## RbCsMgBrCl3 (space group I4mm)
DD-r2SCANH results
calculated band gap E_g: 7.85 eV

## ScGdO2 (space group R-3m, no. 166), on the lattice of LuScO2
LDA+U results
largest local magnetic moment (spin contribution): 6.856 μ_B

## GeSi10C (space group P3m1, no. 156), -2% biaxial strain in the (0001) plane
r²SCAN results
strain energy E_s: 10.97 meV atom⁻¹
half-trace of the in-plane stress tensor (compression negative): -4.823 GPa

## W2SiGe (space group P2/m)
N12 results
near-Fermi-level density of states (DOS, window half-width ≈ 0.2 eV): 0.695 states/eV per atom
mean Fermi speed: 6.328 10⁵ m/s

## GeBi4Te7 (space group P-3m1, no. 164)
rVV10 results
calculated band gap E_g: 0.39 eV
measured: band gap = 0.22 eV (0 K, intrinsic conductivity against temperature)

## Sc2SbBi (space group P63/mmc), at 2 GPa
PET-OMat-S (machine-learned potential) results
volume per atom: 26.0 Å^3/atom

## In2Cu (space group P4/mmm, no. 123)
PBEsol results
softest optical mode frequency at q = 0 (negative if unstable): 66.03 cm⁻¹

## WNb (space group P21/m), on the lattice of TaNb
TPSS results
near-Fermi-level density of states (DOS, window half-width ≈ 0.2 eV): 0.805 states/eV per atom
mean Fermi speed: 5.297 10⁵ m/s

## GaZrSc2 (space group Pmm2, no. 25)
HSE06 results
calculated band gap E_g: 0.00 eV

## HgBeS2 (space group Pmc2_1, no. 26)
r²SCAN results
lattice constant a: 3.684 Å
b: 6.710 Å
unit cell dimension c: 6.276 Å
mass density: 5.859 g/cm3
average nearest-neighbor distance: 2.224 Å
average distance from S to its 2 nearest neighbors: 2.140 Å

## Mo2GaC (space group C2/m)
PET-OMat-S (machine-learned potential) results
softest optical mode frequency at q = 0 (negative if unstable): 91.91 cm⁻¹

## ZnBa2H6 (space group P-3m1, no. 164), +2.4% biaxial strain in the (0001) plane, other dimensions held
TASK results
calculated smallest valence-to-conduction band gap at the same k-point: 2.846 eV

## ordered Mg0.5Hg0.5SnP2 (space group I-4, no. 82), -0.8% uniaxial strain along [001]
HSE06 results
calculated smallest valence-to-conduction band gap at the same k-point: 1.306 eV
strain energy E_s: 0.272 meV atom⁻¹
tension-positive uniaxial stress: -0.429 GPa

## WVHfSi6 (space group Fmm2, no. 42)
PBEsol results
room-temperature resistivity: 23.2 uOhm cm

## Al3Cu4Ir (space group P3m1, no. 156)
PBEsol results
remark: without LO-TO splitting
highest phonon wavenumber at q = 0 (without LO–TO splitting): 388 cm⁻¹

## As4Se3 (space group R-3m, no. 166), +1.5% uniaxial strain along [1-100]
r2SCAN+D3(BJ) results
volume per atom: 22.8 Å^3/atom

## solid hydrogen peroxide (HO) (space group P41212), +0.8% biaxial strain in the (110) plane
DD-r2SCANH results
calculated band gap E_g: 10.53 eV

## TiAg2MgSe4 (space group I-4, no. 82), +1.5% shear strain between [110] and [001]
PBEsol results
softest optical mode frequency at q = 0 (negative if unstable): 22.80 cm⁻¹
direction-averaged optical dielectric constant: 8.851
mean long-wavelength refractive index: 2.975

## Pt2Hf3SSe9 (space group P3m1, no. 156)
RS-DDH+SOC results
calculated smallest valence-to-conduction band gap at the same k-point: 1.385 eV

## LiAgCl2 (space group P-4m2)
PBEsol results
volume per atom: 22.7 Å^3/atom

## ordered W0.25Mo0.75S0.25Se1.75 (space group P3m1, no. 156)
HSE06+D3(BJ) results
volume per atom: 18.6 Å^3/atom

## Sn3S5Se (space group P31m, no. 157), -0.75% biaxial strain in the (0001) plane
r2SCAN+D3(BJ) results
strain energy E_s: 1.313 meV atom⁻¹
half-trace of the in-plane stress tensor (compression negative): -1.205 GPa

## ordered Ca0.75Sr0.25O (space group Cmmm, no. 65)
PBEsol results
K_0: 109 GPa

## Ir3Mg (space group Imm2, no. 44), -0.75% biaxial strain in the (001) plane
r²SCAN results
remark: without LO-TO splitting
highest phonon wavenumber at q = 0 (without LO–TO splitting): 351 cm⁻¹